Calculated properties

MgMo2O4 (space group Fd-3m), at 9 GPa / DFT-PBEsol / electronic DOS in a window of about ±0.4 eV centered on the Fermi energy: 0.439 states/eV per atom
FrLiCdTeSe (space group C222_1, No. 20) / PET-MAD-S 1.6+D3(BJ) (machine-learned potential) / ΔHf: -1.13 eV per atom
BiSbS2O2 (space group Cmcm, No. 63) / MACE-MPA-0 (machine-learned potential) / ΔHf: -0.86 eV per atom
Be2Zn3CdSe2S2Te2 (space group P1) / DFT-r2SCAN / ΔHf: -0.74 eV per atom
SnGe2C (space group R3m, No. 160), at 2 GPa / PET-OMat-S (machine-learned potential) / mean atomic volume: 19.5 Å3/atom
ScInBiO2 (space group I4mm, No. 107), +2.4% biaxial strain in the (001) plane / DFT-PBEsol / mean atomic volume: 18.5 Å3/atom
BaPb3Se4 (space group Cmmm, No. 65) / DFT-PBEsol / ΔHf: -0.91 eV per atom
SnHgSe2 (space group R3m, No. 160) / DFT (LDA) / lowest Γ-point phonon frequency excluding acoustic modes (imaginary reported as negative): 26.99 1/cm
LaScTa2O8 (space group C2, No. 5), -3% biaxial strain in the (100) plane, other dimensions held / DFT-HSE06 / theoretical smallest direct gap: 5.478 eV
Sr2HgI4 (space group R-3m, No. 166) / DFT-r2SCAN (remark: doubtful: it includes the strain energy of another functional's geometry) / ΔHf: -1.76 eV per atom
3R-WS2, -2.4% uniaxial strain along [1-100] / rVV10 / mean atomic volume: 18.3 Å3/atom; vs measured: unstrained WS2 (R3m): volume 17.74 Å³/atom (diffraction)
Na2Al2S3Se (space group C2, No. 5) / DFT-PBEsol / mean atomic volume: 23.1 Å3/atom
ScPtSb (space group F-43m, No. 216), on the lattice of YPtSb / DFT-PBEsol / mean nearest-neighbor separation: 2.827 Å / average Sc-site bond length (4 nearest neighbors): 2.827 Å
AgSO4 (space group P-1, No. 2), +1.5% biaxial strain in the (010) plane / PET-OMAD-S (machine-learned potential) / mean atomic volume: 14.2 Å3/atom
ilmenite CdSnO3 (space group R-3, No. 148), +1.5% uniaxial strain along [11-20] / DFT-r2SCAN / average strain perpendicular to the loading direction: -0.532 %
Sc3GaAl2N6 (space group P-3m1) / vdW-DF2 / ΔHf: -1.33 eV per atom
MgCaSe2 (space group R3m, No. 160) / DFT-HSE06 / theoretical energy band gap: 3.44 eV
CAsO3 (space group R-3m, No. 166) / r²SCAN+D3(BJ) / mean atomic volume: 11.3 Å3/atom
Mg3Pt3Ge (space group R-3m) / DFT-PBEsol / lowest Γ-point phonon frequency excluding acoustic modes (imaginary reported as negative): -38.88 1/cm
InAl2P2N (space group Imm2) / PET-OMat-S+D3(BJ) (machine-learned potential) / mean atomic volume: 18.1 Å3/atom
chalcopyrite CdGeP2 / DFT-r2SCAN / mean atomic volume: 22.5 Å3/atom; vs measured: volume 22.15 Å³/atom (diffraction)
HfZrTiN3 (space group P-6m2) / r²SCAN+SOC / electronic DOS in a window of about ±0.4 eV centered on the Fermi energy: 0.276 states/eV per atom
BaCuBiSe3 (space group P2_1/m, No. 11) / DFT-PBEsol / effective mass of electrons: 0.26 m₀
VPt (space group P4/mmm, No. 123), +1% uniaxial strain along [001] / PBEsol+D3(BJ)-ATM / electronic DOS in a window of about ±0.2 eV centered on the Fermi energy: 0.661 states/eV per atom / ⟨vF⟩: 4.810 10⁵ m/s / strain-induced change in total energy: 1.481 meV atom⁻¹ / longitudinal stress in uniaxial tension (+) or compression (−): 4.014 GPa
ZrSiC2 (space group P6_3mc, No. 186), -1.5% biaxial strain in the (0001) plane / DFT-HSE06 / theoretical energy band gap: 1.48 eV
ZrTe2 (space group R-3m, No. 166), at 3 GPa / r²SCAN+D3(BJ)-ATM+SOC / mean atomic volume: 29.3 Å3/atom
BaAlGaSe4 (space group Ama2, No. 40) / MVS / effective mass of electrons: 0.47 m₀
K2Au2SeS (space group Pmc2_1, No. 26) / DFT-r2SCAN / D_calc: 5.023 g/cc / mean nearest-neighbor separation: 2.637 Å / length of lattice vector a: 6.202 Å / c-axis length: 10.50 Å / mean nearest-neighbour (NN) distance of selenium for a coordination number of 2: 2.443 Å
Ni2AuSi (space group P4/mmm, No. 123), on the lattice of Ni2AuGa / WC (remark: doubtful) / electronic DOS in a window of about ±0.2 eV centered on the Fermi energy: 0.792 states/eV per atom / maximum local spin moment: 0.000 μB
BaGeF6 (space group Fm-3m) / DFT-r2SCAN / εs: 4.6
B11 TiAg (space group P4/nmm), +2.4% uniaxial strain along [110] / DFT-r2SCAN (remark: without LO-TO splitting) / highest-frequency Γ mode without LO–TO splitting: 301 1/cm
MgRuCoSi (space group F-43m) / SevenNet-0 (machine-learned potential) (remark: without LO-TO splitting) / highest-frequency Γ mode without LO–TO splitting: 346 1/cm